First-principles data

According to DFT-PBE, the (112̄0) facet of InGaNAs [#156] (slab thickness = 7.6 Å) has an ionization potential of 5.1 eV.

At the DFT (LDA) level, the (0001) facet of quartz-type GeO₂ (slab thickness = 9.6 Å) shows an ionization potential of 8.4 eV.

At the HSE06@PBE level, the (100) surface of GaAlP2 [P-4m2] (5.8 Å film) shows an ionization potential of 6.0 eV.

According to HSE06@PBE, the (110) facet of zinc blende Si₀.₅Ge₀.₅ [#216] (d_slab = 7.9 Å, hydrogen termination) has an ionization potential of 4.9 eV.

At the DFT-PBE level, the (010) facet of Pb₃SSeTe [#44] (slab thickness = 9.5 Å) shows an ionization potential of 4.6 eV.

At the DFT-PBEsol level, the (100) facet of ordered Si₀.₅Ge₀.₅O₂ [#4] (slab thickness = 4.4 Å) shows an ionization potential of 8.3 eV.

According to DFT-PBE, the (010) facet of Ga₃As₂Sb [#44] (slab thickness = 12.6 Å) has an ionization potential of 4.6 eV.

At the DFT (LDA) level, the (112̄0) facet of ordered PbSe₀.₅Te₀.₅ [#166] (slab thickness = 4.5 Å) shows an ionization potential of 4.9 eV.

At the HSE06@PBE level, the (11-20) surface of InGaP2 [P3m1] (8.0 Å film) shows an ionization potential of 5.8 eV.

According to DFT-HSE06, a (110)-oriented film of AgCl (t ≈ 10 Å, outermost Ag atoms replaced with Cu) has an ionization potential of 6.9 eV.

According to r2SCAN+D4, the (112̄0) facet of B4 MgO (slab thickness = 9.9 Å) has an ionization potential of 5.9 eV. Experimentally, MgO (Fm-3m) has an ionisation energy of 6.7 eV (MIES).

According to PBEsol+U, the (111) facet of Cu₂O [#224] (slab thickness = 9.8 Å) has an ionization potential of 5.1 eV. In experiments on it, the ionisation energy is 5.62 eV (cuprite, simple cubic, (111) face, 300 K, photoemission with 6 eV laser light).

At the DFT-PBEsol level, the (112̄0) facet of ordered Ga₀.₂₅Al₀.₇₅P₀.₇₅As₀.₂₅ [#160] (slab thickness = 7.8 Å) shows an ionization potential of 5.5 eV.

At the LAK level, the (111) facet of cubic diamond (C) (d_slab = 4.1 Å, hydrogen termination) shows an ionization potential of 4.2 eV.

At the PBE+D3 level, the (010) facet of BaSeS [#9] (slab thickness = 9.9 Å) shows an ionization potential of 4.4 eV.

At the RPBE level, a two-dimensional crystal of MoS₂ shows an ionization potential of 5.8 eV.